When GaAlNAs (space group P4̄m2) (in the GaAlNP lattice) is calculated with PBEsol (remark: without LO-TO splitting), the maximum zone-center phonon frequency (no LO-TO splitting) is 591 cm-1.
When Ag₂HgSnSe₂Te₂ (space group Fmm2) is calculated with PBEsol, the Debye temperature (elastic) is 152.7 K.
When Ga₂AlN₂As (space group P3m1) (in the Ga₂AlN₂P lattice) is calculated with PET-MAD-S 1.6 (machine-learned potential), the wavenumber of the lowest-lying optical phonon at the Brillouin zone centre (negative if imaginary) is 43.60 cm-1.
We ran PBEsol on CaHg₃F₈ (space group Pm3̄m) and found that its aggregate shear-wave velocity VS is 1.650 km s⁻¹ and its Debye temperature (elastic) is 230.5 K.
When ordered MgS₀.₅Se₀.₅ (space group R3̄m) is calculated with HSE06, the calculated Eg (direct) is 3.713 eV.
When Ba4Hf3O10 (space group I4/mmm) (at 8 GPa) is calculated with PBEsol, the cell volume per atom is 14.5 Å^3/atom.
We ran PBEsol on Pt₅Ag₃ (space group R3̄m) and found that its incompressibility is 220 GPa.
We ran PBEsol on BaMgO₂ (space group Pnma) and found that its incompressibility is 95 GPa.
When FeCuC5N6O (space group I4mm) is calculated with r2SCAN, the largest atomic spin magnetic moment is 0.732 μ_B.
When NbMo (space group Fd3̄m) is calculated with PBEsol, the N(E) within ~0.2 eV of EF is 0.633 states/eV per atom, the mean Fermi velocity ⟨vF⟩ is 7.855 10⁵ m/s, the G_VRH is 87.42 GPa, the isotropic Young's modulus in the Voigt–Reuss–Hill (VRH) scheme is 233.2 GPa, the c11 is 406.4 GPa and the c12 is 147.0 GPa.
When MgZrN2 (space group R-3m) (at 10 GPa) is calculated with PBEsol, the wavenumber of the lowest-lying optical phonon at the Brillouin zone centre (negative if imaginary) is 195.0 cm-1, the average electronic part of the relative permittivity is 8.968, the average lattice thermal conductivity at 300 K is 25.77 W m⁻¹ K⁻¹, the κL (⊥ c, 300 K) is 29.21 W m⁻¹ K⁻¹, the lattice thermal conductivity parallel to c (300 K) is 18.87 W m⁻¹ K⁻¹ and the average lattice thermal conductivity of the isotopically pure crystal at 300 K is 27.29 W m⁻¹ K⁻¹.
We ran LDA (VWN) on TiCr₅ (space group C2/m) and found that its N(E) within ~0.2 eV of EF is 0.667 states/eV per atom.
We ran PBEsol+SOC on ditantalum silicide (space group I4/mcm) ((001) biaxial strain, ε = -3%) and found that its N(E) within ~0.2 eV of EF is 0.355 states/eV per atom.
We ran PET-MAD-S 1.6 (machine-learned potential) on CaMg2PdPt (space group Cmcm) (remark: without LO-TO splitting) and found that its maximum zone-center phonon frequency (no LO-TO splitting) is 337 cm-1.
When Ta₂Se₃ (space group P2₁/m) is calculated with mBEEF, the N(E) within ~0.2 eV of EF is 0.414 states/eV per atom.
We ran r2SCAN on Li₂NaInI₄ (space group P2/m) (remark: without LO-TO splitting) and found that its maximum zone-center phonon frequency (no LO-TO splitting) is 215 cm-1.
We ran HISS on PtNO2F6 (space group Cmmm) (at 3 GPa) and found that its largest atomic spin magnetic moment is 0.551 μ_B.
When indium(III) oxide (space group P6₃/mmc) is calculated with SevenNet-l3i5 (machine-learned potential) (remark: without LO-TO splitting), the maximum zone-center phonon frequency (no LO-TO splitting) is 566 cm-1. In experiments on In2O3 (Ia-3), the highest zone-centre phonon is 636 cm⁻¹ (at 10 K, by Raman spectroscopy, on a single crystal).
When KNa₂H₂F (space group Amm2) is calculated with PET-MAD-S 1.6 (machine-learned potential), the formation energy is -1.13 eV atom⁻¹.
When ordered InAs₀.₈Sb₀.₂ (space group Imm2) is calculated with r2SCAN, the wavenumber of the lowest-lying optical phonon at the Brillouin zone centre (negative if imaginary) is 40.70 cm-1.
When ordered Zr₀.₅Ti₀.₅Te₂ (space group P2/m) is calculated with rVV10, the cell volume per atom is 29.7 Å^3/atom.
We ran r2SCAN on WIr2 (space group Cmcm) and found that its N(E) within ~0.2 eV of EF is 0.516 states/eV per atom, its ħω_p (directional average) is 4.420 eV and its directionally averaged resistivity–mean free path product is 12.42 10⁻¹⁶ Ω m².
When Co₂ZrGe₂ (space group I4/mmm) is calculated with LDA, the cell volume per atom is 13.7 Å^3/atom.
When MgGa₂SiN₄ (space group I4̄2m) (3 GPa) is calculated with evGW0@r2SCAN, the calculated VBM–CBM gap is 4.93 eV.